First-principles data

cubic hafnia in Fm-3m, cubic; HSE03; calculated band gap: 5.12 eV; vs measured: HfO2 (phase not stated): band gap = 6.0 eV
LiTaO3 in R-3c; PBE; volume per atom: 10.9 Å3/atom; vs measured: LiTaO3 (R3c): volume = 10.57 Å³/atom (293 K, diffraction)
tetragonal CsKMnF4 in I4mm, tetragonal; r²SCAN (remark: doubtful: it includes the strain energy of another functional's geometry); E_form: -2.98 eV/atom
trigonal Al3PAs2 in P3m1, trigonal, using the Ga3PAs2 cell parameters; MACE-MPA-0 (machine-learned potential) (remark: without LO-TO splitting); highest Γ-point phonon frequency: 403 cm^-1